Calculated properties

Compound; Space group; System; Functional; Remark; Result; experiment
Mg2ZnHgS4; P-42m, no. 111; -; rSCAN; doubtful: it includes the strain energy of another functional's geometry; heat of formation -1.1 eV/atom; -
dilithium peroxide; C2/m, no. 12; -2.4% [010] uniaxial strain; HSE06+BSE; -; "E_b (lowest direct exciton) 2.768 eV; first bright exciton energy E_X 4.215 eV"; -
ZrNi2Si2; I4/mmm, no. 139; under biaxial strain of +1.2% in the (001) plane; r²SCAN; without LO-TO splitting; top zone-centre optical mode 488 1/cm; -
CaZnSSe; P-4m2; -; WC; -; CBM effective mass 0.21 mₑ; -
RbLiO; P4/nmm, no. 129; -; PET-OMat-S (machine-learned potential); -; min. optical phonon freq. at Γ (imag. as negative) 51.27 1/cm; -
Nb2Zn; P4/nmm; -; MACE-MPA-0 (machine-learned potential); -; bulk elastic modulus 137 GPa; -
ZrGa2-type TiAl2; -; -; r²SCAN+D3(BJ)-ATM; -; atomic volume 16 Å^3/atom; volume 16.09 Å³/atom (diffraction)
Lu10CuAu; I4/mmm, no. 139; -; SOGGA; -; computed E_gap 0.0 eV; -
Na2AgTiF7; Cm, no. 8; -; GW (G₀W₀@r²SCAN); -; computed E_gap 5.8 eV; -
ordered Mg0.4Zn0.6S; I-4m2, no. 119; lattice fixed to that of Mg2Zn3Se5; r²SCAN; without LO-TO splitting; top zone-centre optical mode 362 1/cm; -
Sr6SnGeO2; Fm-3m, no. 225; -; LDA; -; heat of formation -1.7 eV/atom; -
CaHOF; R3m, no. 160; under biaxial strain of +1.6% in the (0001) plane; SevenNet-l3i5 (machine-learned potential); -; atomic volume 14 Å^3/atom; -
VWS3Se; P3m1; on the lattice of TaWS3Se; r²SCAN+rVV10; -; computed E_gap 0.0 eV; -
BaAuZnGe2; I4mm, no. 107; -; HSE06; without LO-TO splitting; top zone-centre optical mode 172 1/cm; -
BaBeSiO4; Cm, no. 8; -; r²SCAN; -; static dielectric constant 9; -
ZnAl; R-3m, no. 166; -; PBEsol; doubtful; average Fermi velocity 11.46 10⁵ m/s; -
plumbic oxide; I4/m, no. 87; -3% [110] uniaxial strain; CHGNet 0.3.0 (machine-learned potential); -; atomic volume 18 Å^3/atom; unstrained PbO2 (P42/mnm): volume 13.87 Å³/atom (diffraction)
InMnGaF6; P312, no. 149; under biaxial strain of -1.5% in the (0001) plane; r²SCAN; -; min. optical phonon freq. at Γ (imag. as negative) 50.63 1/cm; -
MgHgZnSe3; Pmm2, no. 25; -; PBEsol; without LO-TO splitting; top zone-centre optical mode 322 1/cm; -
ordered Zn0.25Hg0.75S; Amm2, no. 38; lattice fixed to that of ZnHg3Se4; Stillinger-Weber (force field); -; min. optical phonon freq. at Γ (imag. as negative) 40.53 1/cm; -
L11 PtCu; R-3m; -; HSE06; -; computed E_gap 0.0 eV; -
Cs2SCl6; Fm-3m, no. 225; -; AK13; -; CBM effective mass 1.49 mₑ; -
AuAgCl6; R-3, no. 148; biaxially strained by -1.5% in the (0001) plane, cell otherwise fixed; PBEsol; -; "energy difference ΔE with respect to the unstrained lattice 1.513 meV atom⁻¹; average in-plane stress (tensile positive) -0.528 GPa"; -
HfSnS4; P3m1; +3% uniaxial strain along [1-100]; r²SCAN+D3(BJ); -; min. optical phonon freq. at Γ (imag. as negative) 21.32 1/cm; -